Calculated properties

We ran DFT-r2SCAN on ordered Mg₃Sb₁.₅As₀.₅ (R3̄m) (under an applied pressure of 4 GPa) and found that its a is 8.820 Å, its c is 11.33 Å, its density is 3.825 g/cc, its average nearest-neighbor distance is 2.664 Å, its shortest center-to-vertex distance in the As coordination polyhedron is 2.621 Å and its distance from As to its farthest first-shell neighbor is 2.621 Å.
When AlBN₂ (Imm2) is calculated with r2SCAN+D3(BJ), the a is 2.667 Å, the cell parameter along the b axis is 25.15 Å, the c is 4.542 Å, the density is 2.869 g/cc, the average nearest-neighbor distance is 1.622 Å and the shortest center-to-vertex distance in the N coordination polyhedron is 1.471 Å.
When the scandium indium aluminum nitride Sc₂InAl₃N₆ (Amm2) (+2% isotropic strain within the (001) plane) is calculated with DFT-PBE, the a is 4.480 Å, the cell parameter along the b axis is 4.484 Å, the c is 12.71 Å, the density is 4.809 g/cc, the average nearest-neighbor distance is 2.039 Å and the shortest center-to-vertex distance in the Al coordination polyhedron is 1.968 Å.
We ran DFT-PBEsol on InGaAlN3 (P3m1) (-0.75% biaxial strain in the (0001) plane) and found that its a is 3.241 Å, its c is 16.15 Å, its density is 5.730 g/cc, its average nearest-neighbor distance is 1.943 Å, its shortest center-to-vertex distance in the Ga coordination polyhedron is 1.920 Å and its distance from Ga to its farthest first-shell neighbor is 1.978 Å.
When HfCoNiSi2 (I-4m2) is calculated with DFT-PBEsol, the a is 3.688 Å, the c is 9.630 Å, the density is 8.935 g/cc, the average nearest-neighbor distance is 2.356 Å, the shortest center-to-vertex distance in the Co coordination polyhedron is 2.233 Å and the distance from Co to its farthest first-shell neighbor is 2.233 Å.
We ran DFT-r2SCAN on K₂PO₃F (Pnma) (-1.2% axial strain in the [100] direction) and found that its a is 7.456 Å, its cell parameter along the b axis is 5.942 Å, its c is 10.09 Å, its density is 2.617 g/cc, its average nearest-neighbor distance is 1.849 Å and its shortest center-to-vertex distance in the P coordination polyhedron is 1.504 Å. Measurements on K2PO3F (Pnma) find a = 7.543, b = 5.953, c = 10.16 Å (Structure determination, on the paper's own axes).
When ordered Ge₂.₅Si₀.₅N₄ (Pm) (-1% axial strain in the [010] direction) is calculated with DFT-PBEsol, the a is 7.991 Å, the cell parameter along the b axis is 3.024 Å, the c is 8.005 Å, the density is 4.984 g/cc, the average nearest-neighbor distance is 1.803 Å and the shortest center-to-vertex distance in the N coordination polyhedron is 1.739 Å.
When Cd₃SSeTe (P3m1) is calculated with DFT-PBEsol, the a is 4.336 Å, the c is 10.66 Å, the density is 5.507 g/cc, the average nearest-neighbor distance is 2.609 Å, the shortest center-to-vertex distance in the Se coordination polyhedron is 2.620 Å and the distance from Se to its farthest first-shell neighbor is 2.647 Å.
When SnCdSSe (P6̄m2) (under an applied pressure of 4 GPa) is calculated with rev-vdW-DF2, the a is 3.860 Å, the c is 14.96 Å, the density is 5.889 g/cc, the average nearest-neighbor distance is 2.616 Å and the avg. NN distance at the Cd site (3 neighbors) is 2.569 Å.
We ran DFT-PBEsol on Zn2SeTe (P2) (-1.2% biaxial strain in the (100) plane) and found that its a is 7.183 Å, its cell parameter along the b axis is 4.058 Å, its c is 9.164 Å, its density is 6.291 g/cc, its average nearest-neighbor distance is 2.506 Å and its shortest center-to-vertex distance in the Te coordination polyhedron is 2.608 Å.
We ran DFT-PBEsol on LiFeS₂O₈ (C2/m) and found that its a is 7.935 Å, its cell parameter along the b axis is 5.207 Å, its c is 6.697 Å, its density is 3.066 g/cc, its average nearest-neighbor distance is 1.558 Å and its angle β between the conventional lattice vectors a and c is 93.61 deg.
When the lutetium ruthenium boride LuRu₃B₂ (P6/mmm) (+3% isotropic strain within the (0001) plane) is calculated with DFT-r2SCAN, the a is 5.609 Å, the c is 2.955 Å, the density is 10.31 g/cc, the average nearest-neighbor distance is 2.319 Å, the shortest center-to-vertex distance in the Lu coordination polyhedron is 2.955 Å and the distance from Lu to its farthest first-shell neighbor is 3.238 Å. In experiments on unstrained LuRu3B2 (P6/mmm), a = 5.439, c = 3.016 Å (diffraction).
When the hafnium vanadium oxide HfVO₄ (Pmmn) (under an applied pressure of 8 GPa) is calculated with DFT-PBEsol, the a is 3.435 Å, the cell parameter along the b axis is 3.385 Å, the c is 9.900 Å, the density is 8.464 g/cc, the average nearest-neighbor distance is 1.965 Å and the avg. NN distance at the V site (4 neighbors) is 1.930 Å.
When YSc4N5 (C2/m) (+1% biaxial strain in the (001) plane) is calculated with DFT-r2SCAN, the a is 10.88 Å, the cell parameter along the b axis is 3.278 Å, the c is 7.962 Å, the density is 4.571 g/cc, the average nearest-neighbor distance is 2.239 Å and the shortest center-to-vertex distance in the N coordination polyhedron is 2.193 Å.
We ran DFT-PBE on CoPt3Si8 (Cmmm) (+1.5% uniaxial strain along [001]) and found that its a is 8.062 Å, its cell parameter along the b axis is 11.37 Å, its c is 4.049 Å, its density is 7.779 g/cc, its average nearest-neighbor distance is 2.398 Å and its shortest center-to-vertex distance in the Si coordination polyhedron is 2.330 Å.
We ran DFT-r2SCAN on the titanium molybdenum nitride TiMoN (I4̄m2) (-1.6% isotropic strain within the (001) plane) and found that its a is 4.178 Å, its c is 8.071 Å, its density is 7.442 g/cc, its average nearest-neighbor distance is 2.091 Å, its shortest center-to-vertex distance in the Mo coordination polyhedron is 2.091 Å and its distance from Mo to its farthest first-shell neighbor is 2.112 Å.
We ran r2SCAN+rVV10 on ordered W₀.₂₅Mo₀.₇₅S₀.₂₅Te₁.₇₅ (Pm) and found that its a is 6.197 Å, its cell parameter along the b axis is 3.461 Å, its c is 14.12 Å, its density is 7.665 g/cc, its average nearest-neighbor distance is 2.685 Å and its angle β between the conventional lattice vectors a and c is 91.35 deg.
We ran DFT-PBE on cubic CsGeBr3 (Pm-3m) (at 0.5 GPa) and found that its a is 5.571 Å, its density is 4.275 g/cc, its average nearest-neighbor distance is 3.016 Å and its avg. NN distance at the Ge site (6 neighbors) is 2.786 Å.
We ran DFT-PBE on the nickel aluminum arsenide Ni₂AlAs (Pmc2₁) (-1% isotropic strain within the (010) plane) and found that its a is 3.559 Å, its cell parameter along the b axis is 5.757 Å, its c is 5.265 Å, its density is 6.752 g/cc, its average nearest-neighbor distance is 2.359 Å and its shortest center-to-vertex distance in the Al coordination polyhedron is 2.398 Å.
When Pt2Mo-type MoNi₂ is calculated with DFT-PBEsol, the a is 2.590 Å, the cell parameter along the b axis is 3.613 Å, the c is 7.616 Å, the density is 9.938 g/cc, the average nearest-neighbor distance is 2.519 Å and the shortest center-to-vertex distance in the Ni coordination polyhedron is 2.519 Å.
When the copper sulfide CuS (F4̄3m) is calculated with DFT-PBEsol, the a is 5.129 Å, the density is 4.707 g/cc and the average nearest-neighbor distance is 2.221 Å. In the lab, CuS (hexagonal, P63/mmc) shows a density of 4.76 g/cm³ (298 K). In the lab, CuS (zincblende, F-43m) shows a = 5.387 Å (film, electron diffraction).
We ran DFT-PBEsol on ordered Sn₀.₂₅Ge₀.₇₅ (P3m1) and found that its a is 4.155 Å, its c is 20.61 Å, its density is 5.442 g/cc and its average nearest-neighbor distance is 2.519 Å.
When NbS2 (R3m) (at 8 GPa) is calculated with PBE+D3(BJ), the a is 3.223 Å, the c is 16.62 Å, the density is 5.233 g/cc and the average nearest-neighbor distance is 2.433 Å. When NbS2 (3-layer polytype, R3m) at ambient pressure is measured, a = 3.329, c = 17.91 Å. When NbS2 (rhombohedral, R3m) at ambient pressure is measured, the density is 4.4 g/cm³ (298 K).
We ran DFT-r2SCAN on In₃Te₂S (I4/mmm) (under an applied pressure of 3 GPa) and found that its a is 4.236 Å, its c is 17.66 Å, its density is 6.620 g/cc and its average nearest-neighbor distance is 2.831 Å.
When the tungsten cobalt nickel silicide WCo₂Ni₂Si₇ (R3m) (+1% isotropic strain within the (0001) plane) is calculated with DFT-PBEsol, the a is 3.811 Å, the c is 37.94 Å, the density is 6.426 g/cc, the average nearest-neighbor distance is 2.317 Å, the shortest center-to-vertex distance in the W coordination polyhedron is 2.344 Å and the distance from W to its farthest first-shell neighbor is 2.734 Å.
We ran DFT-PBE on ordered CoGe₀.₄Si₀.₆ (P4/mmm) (+0.5% isotropic strain within the (001) plane) and found that its a is 2.804 Å, its c is 14.69 Å, its density is 7.535 g/cc, its average nearest-neighbor distance is 2.428 Å, its shortest center-to-vertex distance in the Ge coordination polyhedron is 2.528 Å and its distance from Ge to its farthest first-shell neighbor is 3.136 Å.
We ran DFT-PBEsol on Al3Ga3WO12 (R3) (at 9 GPa) and found that its a is 8.636 Å, its c is 8.086 Å, its density is 6.352 g/cc, its average nearest-neighbor distance is 1.869 Å, its shortest center-to-vertex distance in the Al coordination polyhedron is 1.828 Å and its distance from Al to its farthest first-shell neighbor is 2.005 Å.
When θ-CuGa2 (P4/mmm) (-1.5% biaxial strain in the (001) plane) is calculated with DFT-PBEsol, the a is 2.767 Å, the c is 5.781 Å, the density is 7.618 g/cc, the average nearest-neighbor distance is 2.504 Å, the shortest center-to-vertex distance in the Ga coordination polyhedron is 2.476 Å and the distance from Ga to its farthest first-shell neighbor is 2.767 Å. In the lab, unstrained CuGa2 (P4/mmm) shows a = 2.83, c = 5.839 Å (diffraction).
We ran DFT-PBE on the tantalum niobium silicide Ta₂NbSi₆ (C222) (-1% isotropic strain within the (001) plane) and found that its a is 4.759 Å, its cell parameter along the b axis is 8.246 Å, its c is 6.623 Å, its density is 7.965 g/cc, its average nearest-neighbor distance is 2.583 Å and its shortest center-to-vertex distance in the Nb coordination polyhedron is 2.612 Å.
When ordered MoSe₀.₇₅Te₁.₂₅ (Pm) (+2% isotropic strain within the (001) plane) is calculated with PBE+D3(BJ), the a is 6.346 Å, the cell parameter along the b axis is 3.441 Å, the c is 12.83 Å, the density is 7.508 g/cc, the average nearest-neighbor distance is 2.630 Å and the shortest center-to-vertex distance in the Te coordination polyhedron is 2.694 Å.
We ran DFT-PBE on the gallium germanide Ga₃Ge (Pm3̄m) and found that its a is 4.249 Å, its density is 6.098 g/cc and its average nearest-neighbor distance is 3.005 Å.
We ran DFT-PBE on ordered WGe₀.₂Si₁.₈ (Fmm2) (-2.4% axial strain in the [010] direction) and found that its a is 4.597 Å, its cell parameter along the b axis is 22.37 Å, its c is 7.942 Å, its density is 10.12 g/cc, its average nearest-neighbor distance is 2.583 Å and its shortest center-to-vertex distance in the W coordination polyhedron is 2.568 Å.